AgP₃Ru₂ [Pmn2₁] by r2SCAN+rVV10 (remark: the magnetic order is undecided) => highest magnetic moment on any atom 0.29 Bohr magnetons, net magnetization 0.00 T, magnitude of the spin polarisation of the Fermi-level density of states 0.00 %, energy of the lowest non-ferromagnetic order relative to the ferromagnetic state -1 meV per magnetic atom
Nb₂O₇Ru [Pnna] by r2SCAN+rVV10 => highest magnetic moment on any atom 1.04 Bohr magnetons, net magnetization 0.00 T, energy of the lowest non-ferromagnetic order relative to the ferromagnetic state -24 meV per magnetic atom
MnRh₃Sb₄ [C2/c] by r2SCAN+rVV10 => highest magnetic moment on any atom 3.72 Bohr magnetons, net magnetization 0.26 T, magnitude of the spin polarisation of the Fermi-level density of states 10 %, energy of the lowest non-ferromagnetic order relative to the ferromagnetic state 4.9 meV per magnetic atom
CoInLaO₅ [Pmmm] by r2SCAN+U (remark: the magnetic order is undecided) => highest magnetic moment on any atom 1.33 Bohr magnetons, net magnetization 0.00 T, magnitude of the spin polarisation of the Fermi-level density of states 0.00 %, energy of the lowest non-ferromagnetic order relative to the ferromagnetic state -1 meV per magnetic atom
BiCoGaO₆ [P1] by r2SCAN+U+rVV10 => highest magnetic moment on any atom 0.56 Bohr magnetons
C₃Ga₃Mn₄Mo₂ [Cmcm] by r²SCAN => highest magnetic moment on any atom 2.81 Bohr magnetons, net magnetization 0.90 T, magnitude of the spin polarisation of the Fermi-level density of states 20 %, energy of the lowest non-ferromagnetic order relative to the ferromagnetic state 29.3 meV per magnetic atom
CrO₄V [P4₁] by r2SCAN+U => highest magnetic moment on any atom 2.34 Bohr magnetons, net magnetization 0.58 T, energy of the lowest non-ferromagnetic order relative to the ferromagnetic state 8 meV per magnetic atom [experimental value: CrO4V (Cmcm): ordered moment = 2.1 μB (powder, for Cr, 4.2 K, low-resolution neutron diffraction)]
K2Ti5Te8 [P2/m] by r²SCAN (remark: the magnetic order is undecided) => highest magnetic moment on any atom 1.23 Bohr magnetons, net magnetization 0.16 T, magnitude of the spin polarisation of the Fermi-level density of states 100 %, energy of the lowest non-ferromagnetic order relative to the ferromagnetic state 0.0 meV per magnetic atom